Calculated properties

According to r2SCAN+D4, Ge₂Sb₂Te₅ [Cm, monoclinic] has an E_f of -0.1 eV per atom. When Ge2Sb2Te5 (layered tetradymite-like, P-3m1) is measured, the formation enthalpy is -96.16 kJ/mol (298 K, silver-saturated, extrapolated from 455-505 K, EMF of galvanic cells).
At the r2SCAN level, Ag₂Ca [I4/mmm, tetragonal] shows a magnetization M of 0.0 Bohr magnetons per atom.
At the r2SCAN+rVV10, from the Fermi surface level, CuTi₅Sb₂ [I4/mcm, tetragonal] shows a ⟨ħω_p⟩ of 2.43 eV.
At the r2SCAN level, CoSn-type TlPt shows a density of 15.17 g/cc, an energy relative to competing phases of 23 meV/atom, an E_coh of 4.05 eV per atom and an electronic density of states at the Fermi level N(E_F) of 0.27 per eV per atom.
According to r2SCAN, Os₂ThSiC [Cmcm, orthorhombic] has a solar absorptance of a flat surface of 48 %, a −ε_1/ε_2 at 450 nm of 0.00, a reflectance at 450 nm of 45 % and a polarization-dependent reflectance difference (450 nm) of 12 points.
At the r2SCAN+rVV10 level, MnK₂AsCl [P4/nmm, tetragonal] shows a vertical energy spacing from the valence band edge to the next band below of 0.00 eV, a minimum energy separation to the next conduction band for states near the CBM of 0.44 eV, a smallest energy separation to the next band among states near the valence band maximum of 0.00 eV, a splitting between the spin-up and spin-down conduction band minima of 0.00 eV and an abs(E_v↑ − E_v↓) of 0.00 eV.
At the r2SCAN level, TiRh5Ir4 [P4/mmm] shows a mean atomic volume of 14 Å³/atom.
According to r2SCAN, CaYPtSi3 [Imm2] has a mean atomic volume of 20 Å³/atom.
At the DD-r2SCANH with spin-orbit coupling level, WBeN₂ [P6₃mc, hexagonal] shows a calculated energy band gap of 1.8 eV.
According to r2SCAN, SnBiAgS₃ [Pmn2₁, orthorhombic] has a magnetization M of 0.0 Bohr magnetons per atom.
According to r2SCAN, Al [P-3m1, trigonal] has a magnetization M of 0.0 Bohr magnetons per atom.
At the r2SCAN level, YbAl2 [Fd-3m] shows a mean atomic volume of 20 Å³/atom.
According to r2SCAN, Os₂Zr [I4/mmm, tetragonal] has a magnetization M of 0.0 Bohr magnetons per atom.
At the r2SCAN level, AlLi₂F₅ [C2/m, monoclinic] shows a calculated energy band gap of 8.7 eV.
At the derived from HSE06 and from r2SCAN's bands fitted to HSE06's (with spin-orbit coupling) level, Bi₂S₃ [P-3m1, trigonal] (temperature: 300, bands: hse06, carriers: electrons, doping: 19) shows a calculated E_g^SOC of 0.76 eV. Experimentally, Bi2S3 (Pnma) has a band gap of 1.3 eV (direct).
At the r2SCAN level, CaNbO₄H [Cm, monoclinic] shows a magnetization M of 0.0 Bohr magnetons per atom.
At the r2SCAN level, AlGaRu [I4mm, tetragonal] shows a mean atomic volume of 14 Å³/atom.
According to r2SCAN+rVV10, defect stannite In₂ZnSe₄ has a mean atomic volume of 27 Å³/atom. In the lab, In2ZnSe4 (I-4) shows a volume of 26.60 Å³/atom (diffraction).
According to DD-r2SCANH with spin-orbit coupling, YOI [P4/nmm, tetragonal] has a calculated energy band gap of 5.0 eV.
At the r2SCAN+rVV10 level, PdCa₃O₄ [C2/m, monoclinic] shows a calculated E_g^dir of 1.58 eV.
According to r2SCAN+rVV10, BaRbBr₃ [R3c, rhombohedral] (remark: without LO-TO splitting) has a highest-frequency Γ mode without LO–TO splitting of 136 1/cm.
According to r2SCAN, AlGaAu₂Cs [P4/nmm, tetragonal] has a density of 6.87 g/cc, an energy relative to competing phases of 127 meV/atom, an E_coh of 3.07 eV per atom and an electronic density of states at the Fermi level N(E_F) of 0.36 per eV per atom.
At the r2SCAN level, Hg₂MgSr [P4/mmm, tetragonal] shows an E_f of -0.4 eV per atom.
According to PBEsol, harmonic, Ti3Mo3Sn2B [P-62m] (element: Sn) has a PBEsol frequency of the lowest zone-center optical mode (imaginary given as negative) of 109 1/cm, a PBEsol maximum zone-center phonon frequency without the nonanalytic term of 585 1/cm, a PBEsol-calculated frequency of the lowest-lying cell-doubling phonon (negative for an unstable mode) of 68 1/cm, a GGA-PBEsol frequency of the leading phonon instability (negative, 0 if absent) of 0 1/cm, a maximum phonon frequency (PBEsol) of 603 1/cm and an average phonon frequency (PBEsol) of 232 1/cm.